Calculated properties

We ran r2SCAN meta-GGA on orthorhombic Hf3PbO8 (space group Immm) (-3% biaxial strain parallel to (001), zero out-of-plane strain) and found that its lowest zone-center optical phonon frequency (negative if imaginary) is -27.19 1/cm, its mean clamped-ion dielectric constant is 4.609 and its directionally averaged long-wavelength refractive index is 2.147.
We ran HSE06 hybrid DFT on NaSc2BiO6 (space group R3) and found that its computed direct band gap is 3.307 eV.
We ran DFT (PBEsol) on orthorhombic strontium hafnate (SrHfO3) (space group Cmcm) and found that its atomic volume is 13.3 A^3/atom.
We ran DFT (PBEsol) on tetragonal Cs2Na2OIBr (space group I4mm) and found that its lowest zone-center optical phonon frequency (negative if imaginary) is 33.31 1/cm, its mean clamped-ion dielectric constant is 3.333, its directionally averaged long-wavelength refractive index is 1.826 and its ne − no is 0.107.
When monoclinic WMoTe3Se (space group Cm) is calculated with PBEsol+DMFT, the largest local d moment surviving at long times in the paramagnet is 0.000 μB and the maximum short-time (τ = 0) d-shell moment is 1.787 μB.
As measured, unstrained VAl3 (I4/mmm) has a = 3.777, c = 8.324 Å (powder X-ray diffraction). When D022 VAl3 (space group I4/mmm) (+1.6% uniaxial strain along [100]) is calculated with r2SCAN meta-GGA, the length of lattice vector c is 8.228 Å, the density is 3.760 g/cm3, the mean nearest-neighbour distance is 2.661 Å, the smallest first-neighbour distance of aluminum is 2.661 Å, the longest Al bond length in the first coordination shell is 2.808 Å and the average lateral strain is -0.377 %.
In experiments on unstrained NbS2 (3-layer polytype, R3m), the highest zone-centre phonon is 450 cm⁻¹ (Raman spectroscopy). When NbS2 (space group P63/mmc) (on the lattice of NbSe2) is calculated with r2SCAN+D3(BJ) (remark: without LO-TO splitting), the highest Γ-point phonon frequency is 384 1/cm.
We ran optB86b-vdW on tetragonal YCuAu2 (space group P4/mmm) and found that its E_f is -0.41 eV/atom.